Computed values

Within HSE06, Co1 Cr1 Pt2 (P4/mmm, no. 123) (remark: doubtful: the cell isn't fully relaxed) is found to have a density of states within about 0.2 eV of the Fermi level of 0.466 states/eV per atom, a spin polarisation near the Fermi level of 21.68 % and a largest spin moment on one atom of 3.484 μB.

Cl2 La2 O1 S3 Sn2 (Pm, no. 6) was studied in MACE-MPA-0 (machine-learned potential), where its shear modulus (Hill average) equals 8.80 GPa, its Young's modulus (Hill average) equals 21.99 GPa, its Poisson's ratio (Hill average) equals 0.250, its longitudinal speed of sound in a polycrystal equals 2.659 km/s, its transverse speed of sound in a polycrystal equals 1.535 km/s and its elastic Debye temperature equals 161.4 K.

Within r²SCAN, Be2 Cd4 S1 Te5 (P3m1, no. 156) is found to have a mean electron mass of 0.17 m_e.

Within HSE12+SOC, Cu1 Hf1 Zr1 (P4/mmm, no. 123) is found to have a calculated band gap of 0.00 eV.

Co1 Ir1 (Fddd, no. 70) was studied in r²SCAN, where its lattice constant a equals 5.231 Å, its lattice constant b equals 5.232 Å, its lattice constant c equals 7.381 Å, its density equals 16.52 g/cm³, its mean distance to the nearest neighbour equals 2.613 Å and its mean distance from Ir to its 12 nearest neighbours equals 2.614 Å.

Within PBEsol, La1 Li2 Sc1 Te4 (P2/m, no. 10) is found to have a hole mass (harmonic mean over directions) of 0.451 m_e, a shear modulus (Hill average) of 20.03 GPa, a Young's modulus (Hill average) of 50.64 GPa, a Poisson's ratio (Hill average) of 0.264 and a longitudinal speed of sound in a polycrystal of 3.430 km/s.

Within optB86b-vdW, Cd1 In4 P4 Se1 (R3m, no. 160) is found to have a mean electron mass of 0.03 m_e.

Within HISS, Cd1 H5 Na3 (I4/mcm, no. 140) is found to have a calculated smallest direct gap of 5.027 eV.

ScZn3GaSe6 (R3m) was studied in BEEF-vdW, where its volume equals 24.9 Å³/atom.

Within HSE06, elpasolite cesium sodium iron chloride (+1.5% shear strain between [001] and [110]) (remark: without LO-TO splitting) is found to have a top optical phonon of 286 cm-1. In experiments on unstrained Cs2NaFeCl6 (Fm-3m), the highest zone-centre phonon is 299.7 cm⁻¹ (single crystal, 110 K, polarised Raman scattering).

Within HSE06, Ir1 La6 O12 (R-3, no. 148) is found to have a largest spin moment on one atom of 1.492 μB.

Ag3TiF7 (Cm) was studied in HSE06, where its calculated smallest direct gap equals 4.005 eV.

Ga1 In4 N2 Sb3 (R3m, no. 160) was studied in HSE06, where its energy of formation equals 0.25 eV/atom.

Within PBEsol, wurtzite zinc sulfide is found to have a mean lattice thermal conductivity at 300 K of 40.41 W/(m K), a lattice thermal conductivity along the c axis at 300 K of 41.03 W/(m K) and a mean lattice thermal conductivity at 300 K with a single isotope of each element of 45.83 W/(m K). In the lab, ZnS (F-43m) shows a thermal conductivity of 27 W/(m K) (300 K) and a thermal conductivity of 27 W/(m K) (m-ZnS grade).

C1 Sc3 (P63/mcm, no. 193) was studied in HSE06, where its calculated band gap equals 0.00 eV.

Within r2SCAN+rVV10, TiRhNiAl (F-43m) is found to have an energy of formation of -0.81 eV/atom.

Within r²SCAN, yttrium hexaboride (YB6) (Pm-3m, no. 221) is found to have a lowest optical phonon at the zone centre (negative if imaginary) of 117.5 cm⁻¹.

Within BEEF-vdW, Ta2CrMn (P4/mmm) is found to have a lowest optical phonon at the zone centre (negative if imaginary) of 98.02 cm⁻¹.

Cr1 Nb3 V2 (Cmmm, no. 65) (+2.4% biaxial strain in the (001) plane) was studied in HSE06, where its lowest optical phonon at the zone centre (negative if imaginary) equals 106.0 cm⁻¹.

Within r²SCAN, SrCaSn3O8 (Cm) is found to have a static permittivity of 9.0.

ordered Ge0.125Si0.875 (I-42m, no. 121) (+3% biaxial strain in the (001) plane) was studied in r²SCAN, where its calculated band gap equals 0.28 eV.

Within PBEsol+D3(BJ), As1 Cs1 K1 Li4 P1 (Pmm2, no. 25) is found to have a shear modulus (Hill average) of 14.68 GPa, a Young's modulus (Hill average) of 36.92 GPa, a Poisson's ratio (Hill average) of 0.257, a longitudinal speed of sound in a polycrystal of 3.978 km/s and a transverse speed of sound in a polycrystal of 2.274 km/s.

C40 vanadium disilicide (P6222, no. 180) (-1% biaxial strain in the (11-20) plane) was studied in r²SCAN, where its density of states within about 0.2 eV of the Fermi level equals 0.530 states/eV per atom, its energy relative to the unstrained cell equals 3.939 meV/atom and its mean in-plane stress, positive in tension equals -5.226 GPa.

Within evGW0@r2SCAN, Mg1 S2 Te2 Zn3 (C2, no. 5) (+1.6% uniaxial strain along [100], other dimensions held) is found to have a calculated band gap of 3.01 eV.

Within RPA@r2SCAN, Al1 Ga1 Hg1 Sc1 (Pmmm, no. 47) is found to have an energy of formation of -0.38 eV/atom.

Within vdW-DF, Al1 F6 Rh1 (R-3, no. 148) is found to have a shear modulus (Hill average) of 43.37 GPa, a Young's modulus (Hill average) of 103.6 GPa, a highest zone-centre vibration of the computed cell of 583.5 cm⁻¹, an energy of mixing from RhF3 and AlF3 in the R-3c structure of 52.38 meV/atom, a Poisson's ratio (Hill average) of 0.195 and a longitudinal speed of sound in a polycrystal of 5.161 km/s.

Within rigid-ion Morse (force field), Li2CaTiO4 (I-42m) is found to have a bulk modulus of 92 GPa.

Within HSE06, AgIn2 (P4/mmm) (remark: doubtful: it includes the strain energy of another functional's geometry) is found to have an energy of formation of -0.03 eV/atom.

F3 Na3 O3 Te1 (R3, no. 146) was studied in RS-DDH, where its calculated smallest direct gap equals 6.983 eV.

Within N12, Ga2 In3 P4 Sb1 (R3m, no. 160) (-0.8% biaxial strain in the (0001) plane) is found to have an energy relative to the unstrained cell of 1.469 meV/atom and a mean in-plane stress, positive in tension of -1.127 GPa.

Within SevenNet-0 (machine-learned potential), Bi2S3 (R-3c) (+0.8% uniaxial strain along [0001]) is found to have a volume of 28.1 Å³/atom. Experimentally, unstrained Bi2S3 (Pnma) has a volume of 24.91 Å³/atom (diffraction).

V2Se3Te (P-6m2) was studied in PBEsol, where its density of states within about 0.4 eV of the Fermi level equals 0.509 states/eV per atom, its spin polarisation near the Fermi level equals -26.06 % and its largest spin moment on one atom equals 1.246 μB.